First-principles data

FePO3 in R3m; PBEsol; electron effective mass m*: 4.48 m_e
NbAs in I41md, on the lattice of NbP; PBE; single-crystal elastic constant C44: 95.28 GPa; Poisson's ratio νH in the Hill approximation: 0.314; longitudinal wave velocity of the polycrystalline aggregate: 6.708 km s⁻¹; S-wave velocity of the polycrystalline material: 3.494 km s⁻¹; Debye temperature ΘD from the average sound velocity: 462.1 K [experimental value: unstrained NbAs (Weyl semimetal phase, I41md): Debye temperature = 450 K (single crystal, calorimetric, thermal relaxation calorimetry)]
B1 InSb; revTPSS; ΔHf: 0.02 eV per atom [experimental value: InSb (F-43m): formation enthalpy = -30.5 kJ/mol (298.15 K)]
MoW3Se6Te2 in Pmm2; PBE+D3(BJ); longest W–neighbour distance in the first coordination sphere: 2.698 Å
Zr2SrBaO6 in Pmm2, -1% uniaxial strain along [010]; PBEsol; longest Sr–neighbour distance in the first coordination sphere: 3.217 Å; avg. transverse strain εT: 0.245 %
pyrochlore Zr2La2O7, -2% uniaxial strain along [110]; PBEsol; mass per unit volume: 6.194 g/cm^3; average nearest-neighbor distance: 2.149 Å; shortest O–neighbor distance in the first coordination shell: 2.074 Å; longest O–neighbour distance in the first coordination sphere: 2.327 Å; avg. transverse strain εT: 0.563 % [experimental value: unstrained Zr2La2O7 (pyrochlore, Fd-3m): density = 6.0941 g/cm³ (ceramic, theoretical density from XRD cell, X-ray lattice parameter)]
Sc2YLaO6 in P-3m1; PBE; electron effective mass m*: 0.95 m_e
L10 PdFe, at 7.5 GPa; PBE; magnetization M: 1.64 μB/atom [experimental value: PdFe (disordered fcc, Fm-3m) at ambient pressure: saturation moment per atom = 1.5 μB (298 K, atomically disordered)]
GaIn3Se4 in P3m1; PET-OMAD-S+D3(BJ) (machine-learned potential); bulk modulus: 36 GPa
TeF4 in P212121, +1.5% shear strain between [001] and [010]; HSE06@PBE; computed bandgap: 5.17 eV
CdP2SnS6 in R-3, R-3 order with 0% unlike pairs; HSE06@PBE; computed bandgap: 1.60 eV
Pd2BaCTe in P4mm, -3% biaxial strain in the (001) plane; rSCAN; N(E) within ~0.2 eV of EF: 0.370 states/eV per atom
CdSeMoO6, two-dimensional (2D) nanosheet; HSE06@PBE; computed bandgap: 5.08 eV
In3Au3Eu in Pmmn; PBE+U; V/N: 24.2 Å3/atom
SnSi2 in Imm2, on the lattice of GeSi2; PET-MAD-S 1.6 (machine-learned potential); minimum optical phonon frequency ω_min at the Γ point (imaginary modes negative): 49.93 cm-1
MgZnO2 in P4/mmm, -0.8% uniaxial strain along [110]; PBE; strain energy per atom: 0.378 meV/atom; σ_uniaxial (tensile > 0): -1.409 GPa
TiO2 in P6222; TPSS (remark: doubtful: it includes the strain energy of another functional's geometry); ΔHf: -3.00 eV per atom [experimental value: TiO2 (P42/mnm): formation enthalpy = -3.261 eV/atom (298 K, CODATA review of thermochemical data)]
Zn2SeTe in P3m1, +3% shear strain between [11-20] and [1-100]; PET-OMAD-S (machine-learned potential); strain energy per atom: 1.765 meV/atom; shear stress: 0.741 GPa
TiS3, sheet; PBE; computed lowest direct band-gap energy E_dir: 0.298 eV
CuAu-ordered InGaSb2 in P-4m2, +1.2% uniaxial strain along [100]; PBEsol; V/N: 31.7 Å3/atom
NdLaO3 in P3m1; PBEsol; maximum local spin moment: 2.795 μB
NbMoS2Se2 in P-6m2, +3% biaxial strain in the (0001) plane, other dimensions held; GFN1-xTB (tight binding); N(E) within ~0.2 eV of EF: 0.870 states/eV per atom; strain energy per atom: 14.93 meV/atom; average in-plane normal stress (+ tensile, − compressive): 4.183 GPa
HfRbCsI6 in F-43m; PBEsol (remark: without LO-TO splitting); highest Γ-point phonon frequency: 153 cm-1
Ni3Zn3GaPb in Amm2; PET-OMat-S (machine-learned potential); ΔHf: 0.04 eV per atom
B1 RbBr; GW (G0W0 from LDA); computed lowest direct band-gap energy E_dir: 6.687 eV [experimental value: band gap = 7.4 eV (rocksalt)]
NbO4 in P4/mcc; MACE-MPA-0 (machine-learned potential); ΔHf: -1.14 eV per atom
TiSrO3 in R3m; rigid-ion Morse (force field) (remark: doubtful); minimum optical phonon frequency ω_min at the Γ point (imaginary modes negative): 169.3 cm-1
WHfSTe3 in P3m1; rVV10; V/N: 26.2 Å3/atom
epsilon-SnAg3 in Pmmn, +2.4% biaxial strain in the (010) plane; PBE+SOC; N(E) within ~0.2 eV of EF: 0.291 states/eV per atom
NbTaRb2O6 in Fm-3m; PBE (remark: doubtful); hole conductivity effective mass (directional harmonic mean): 1.483 m_e
SnZrPb2O6 in Pmm2, +1.2% biaxial strain in the (010) plane; PET-OMAD-S (machine-learned potential); strain energy per atom: 2.965 meV/atom; average in-plane normal stress (+ tensile, − compressive): 2.762 GPa
CHfSiO6 in P1, +1% biaxial strain in the (100) plane; HSE06@PBE; computed bandgap: 6.73 eV